DFT results

r²SCAN+rVV10 run on NbWS3Te (space group Pmm2), Fe substituting for W (6-fold site), 12.5% Fe finished: length of lattice vector a = 3.345 Å, b lattice parameter = 12.88 Å, lattice parameter c = 5.770 Å, average bond length at the dopant site (6 nearest neighbors) = 2.352 Å, relative change in volume per atom = -0.509 %
r²SCAN+rVV10 run on IrGe₄ (space group P3₁21, no. 152), Ag dopant on an Ir site, 1-in-6 replacement finished: substitutional energy = 2.69 eV
r2SCAN run on CaZn2Al2 (space group I4/mmm) finished: length of lattice vector a = 4.115 Å, lattice parameter c = 11.22 Å, density = 3.931 g/cm^3, mean NN distance = 2.651 Å, average distance between Al and its 8 nearest neighbours = 2.751 Å [measured: a = 4.127, c = 11.671 Å]
HSE06 run on K2P3 (space group Fmmm), As substituting for P (8-fold site), 8.33% As finished: length of lattice vector a = 8.672 Å, b lattice parameter = 9.442 Å, lattice parameter c = 14.45 Å, average bond length at the dopant site (2 nearest neighbors) = 2.277 Å, relative change in volume per atom = 1.100 %
DD-RSH-CAM run on Zn₂MgSe₃ (space group I4̄m2, no. 119) finished: theoretical max. energy gap near EF = 3.359 eV, theoretical occupied-unoccupied gap = 3.359 eV
r²SCAN+D3(BJ) run on SnGa₂I₆ (space group R3, no. 146), ultrathin sheet, 1-layer finished: formation energy per atom = -0.73 eV per atom
HSE06+D3 run on HfLi₂Cl₆ (space group R3̄, no. 148), ultrathin sheet, 2 layers thick finished: electron affinity (EA) = 3.42 eV
PBEsol run on YScAl2N4 (space group C2/m), neutral Y-on-Sc antisite, 32-atom cell, from the pure elements finished: defect formation energy = 1.09 eV
r2SCAN run on Cu₂Ag₃ (space group R3̄m, no. 166) finished: length of lattice vector a = 2.796 Å, lattice parameter c = 33.49 Å
PBEsol run on Zn₂CaP₂ (space group P3̄m1, no. 164), neutral Ca on the Zn site, 30-atom simulation cell, with respect to the elemental phases finished: defect formation energy = -0.19 eV
r2SCAN run on AlInPSb (space group P3m1, no. 156), (112̄0) surface, 8.5 Å thick finished: surface energy = 0.43 J/m²
r2SCAN run on Ti5NbRu6 (space group Immm), neutral Ti-on-Ru antisite (next to 1 Nb and 7 Ti), 24-atom cell finished: density of electronic states g(E) within roughly 0.4 eV on either side of the Fermi level = 0.466 states/eV per atom